Calculated properties

According to r2SCAN+U+rVV10, As1 Ni1 O7 Re1 [P-3, no. 147] has an atomic volume of 11.9 Å3/atom.

According to r²SCAN, TaMoS4 [Pmma] has an atomic volume of 19.6 Å3/atom.

At the HSE06 level, Ca4 Cu1 Li11 N16 P4 Sr4 [P1, no. 1] shows an atomic volume of 12.2 Å3/atom.

According to r²SCAN, Ti2Cu2O [P-3m1] has an atomic volume of 12.3 Å3/atom.

At the r²SCAN level, B8 Cd1 Hg1 Nb1 Tl1 Zr4 [P3m1, no. 156] shows an atomic volume of 13.5 Å3/atom.

When SmAg2In (Fm-3m) is measured, the volume is 21.45 Å³/atom (diffraction). According to r²SCAN, L21 SmAg2In has an atomic volume of 21.6 Å3/atom.

According to rev-vdW-DF2, half-Heusler ZrNiGe [F-43m, no. 216] has an atomic volume of 16.8 Å3/atom.

At the r2SCAN+rVV10 level, Cd2Sb2Se3S2 [P63mc] shows an atomic volume of 26.4 Å3/atom.

According to r²SCAN, Na1 O3 Tc1 [P2_1/m, no. 11] has an atomic volume of 10.8 Å3/atom.

According to r²SCAN, O1 Pa3 [Immm, no. 71] has an atomic volume of 20.8 Å3/atom.

According to r²SCAN, Ni2 Sc3 Y3 [Pmc2_1, no. 26] has an atomic volume of 23.5 Å3/atom.

At the r²SCAN level, Zr7Te12 [P3m1] shows an atomic volume of 30.4 Å3/atom.

At the r²SCAN level, Ni2IrPt [R-3m] shows an atomic volume of 13.0 Å3/atom.

In the lab, TiO2 (P42/mnm) shows a volume of 10.41 Å³/atom (diffraction). According to r²SCAN, titania [Pnnm, no. 58] has an atomic volume of 11.7 Å3/atom.

According to r²SCAN, Na2Nb2Si3O12 [C2/c] has an atomic volume of 13.3 Å3/atom.

At the HSE06 level, Ga2 Mg4 Ni3 O10 [C2/m, no. 12] shows an atomic volume of 9.5 Å3/atom.

According to r2SCANh, Ag3 Bi1 Na9 Nb3 O16 [R3m, no. 160] has an atomic volume of 12.7 Å3/atom.

At the r²SCAN level, As1 Co1 O3 Sr2 V1 [P4/nmm, no. 129] shows an atomic volume of 14.7 Å3/atom.

At the r²SCAN level, O40 Si8 Sr23 Te1 [P2, no. 3] shows an atomic volume of 14.6 Å3/atom.

According to r²SCAN, La2 Mg1 O6 Sn1 [R-3, no. 148] has an atomic volume of 12.9 Å3/atom.

According to r²SCAN, Al2 Ga6 Hf1 Ti2 Zn1 [Pmmm, no. 47] has an atomic volume of 15.6 Å3/atom.

At the r²SCAN level, C7 Hf4 Sc2 Ta2 [P-3m1, no. 164] shows an atomic volume of 13.0 Å3/atom.

According to r²SCAN, Br3 Ga2 P1 [I-42d, no. 122] has an atomic volume of 28.0 Å3/atom.

According to r2SCAN+rVV10, Ag1 K1 Li1 Sb1 Se4 [I-4, no. 82] has an atomic volume of 27.3 Å3/atom.

According to r²SCAN, Rh2CuAuZn2Ge [I4mm] has an atomic volume of 13.8 Å3/atom.

According to r²SCAN, Ca2 N6 Ta3 [C2/m, no. 12] has an atomic volume of 12.9 Å3/atom.

As measured, Ga1 Hf1 Ni2 (Fm-3m) has a volume of 13.81 Å³/atom (diffraction). According to revTPSS, Ga1 Hf1 Ni2 [Fm-3m, no. 225] has an atomic volume of 13.4 Å3/atom.

At the r²SCAN level, K1 N1 O2 Zr2 [P6_3/mmc, no. 194] (non-spin-polarized) shows an atomic volume of 13.8 Å3/atom.

At the r2SCAN+rVV10 level, Mg8Hg6AlRuTe16 [Cm] shows an atomic volume of 33.3 Å3/atom.

In the lab, Li2CaGeO4 (I-42m) shows a volume of 10.89 Å³/atom (diffraction). At the r²SCAN level, lithium calcium germanate [I-42m, no. 121] shows an atomic volume of 10.8 Å3/atom.

According to r2SCAN+rVV10, Ba5 P1 Sb2 [C2/c, no. 15] has an atomic volume of 42.4 Å3/atom.

At the r2SCAN+rVV10 level, Cu1 In1 S6 Zr2 [P2_1/m, no. 11] shows an atomic volume of 21.5 Å3/atom.